When tetragonal Cs2CaCdBi2 in P-4m2, #115 is calculated with r2SCAN meta-GGA, the cell volume per atom is 41.7 Å³ per atom. When unstrained CrB4 (Immm) is measured, the volume is 7.45 Å³/atom (diffraction). We ran MACE-MPA-0 (machine-learned potential) on orthorhombic chromium tetraboride in Immm, #71 (ε_[100] = +1.6%, uniaxial) and found that its cell volume per atom is 7.6 Å³ per atom. We ran optB88-vdW on tetragonal Cs2SeI4 in I4/mmm, #139 and found that its cell volume per atom is 51.3 Å³ per atom. We ran r²SCAN+SOC on tetragonal Zr2Pd3Ag in P4mm, #99 and found that its cell volume per atom is 17.6 Å³ per atom.